DFT results

In$_{2}$GaSe$_{2}$S in P3m1, pressurized to 1.5 GPa by SevenNet-l3i5+D3(BJ) (machine-learned potential) => volume 25.8 Å³/atom
In$_{5}$GaSb$_{6}$ in P3m1 by PET-OMAD-S (machine-learned potential) => volume 33.6 Å³/atom
Ti$_{5}$Al$_{2}$C$_{3}$ MAX phase, +2% axial strain in the [11-20] direction by HSE06 => volume 13.2 Å³/atom
GaBP2 in P-4m2 by PBEsol => volume 15.5 Å³/atom
manganese silicon nitride (MnSiN$_{2}$) in P6$_{3}$/mmc by HSE06 (remark: not the ground state) => volume 10.0 Å³/atom; vs lab value: MnSiN2 (Pna21): volume 10.83 Å³/atom (diffraction)
Rb$_{2}$AgAuH$_{6}$ in I4/mmm by WC => volume 15.2 Å³/atom
Bi$_{6}$Se$_{4}$S$_{2}$Te$_{3}$ in P-1 by r²SCAN+D3(BJ) => volume 30.3 Å³/atom
Al$_{7}$P$_{4}$Sb$_{3}$ in R3, (11-20) biaxial strain, ε = -2% by r2SCAN => volume 23.3 Å³/atom
MgSc$_{2}$N in P6$_{3}$/mmc, (0001) biaxial strain, ε = +1.5% by MACE-MPA-0 (machine-learned potential) => volume 18.5 Å³/atom
HfCuSn in P6$_{3}$mc by PET-OMat-S (machine-learned potential) => volume 18.7 Å³/atom
SiC in P-4m2 by PBEsol => volume 10.5 Å³/atom; vs lab value: SiC (24-layer polytype, R3m): volume 10.37 Å³/atom (diffraction)
Ta$_{2}$V$_{3}$N$_{5}$ in P-6m2 by PBEsol => volume 9.3 Å³/atom
CaTiPb$_{2}$O$_{6}$ in P4mm by MACE-MPA-0 (machine-learned potential) => volume 15.1 Å³/atom
Au$_{5}$Zn$_{3}$ in P4/mmm, (001) biaxial strain, ε = +1.5% by PET-MAD-S 1.6 (machine-learned potential) => volume 16.4 Å³/atom
Ti$_{7}$Ga$_{2}$O$_{6}$ in C2/m by PET-OMat-S (machine-learned potential) => volume 12.1 Å³/atom
BaSr$_{2}$S$_{3}$ in Immm by rev-vdW-DF2 => volume 29.6 Å³/atom